orthorhombic MgSiN2 (Pna21) was studied in HSE06+D3(BJ), where its calculated widest gap near the Fermi level equals 5.353 eV and its calculated gap between filled and empty levels equals 5.353 eV. Measurements on MgSiN2 (Pna21) find a band gap of 5.6 eV (wurtzite-type superstructure, orthorhombic, powder, X-ray absorption and emission spectroscopy).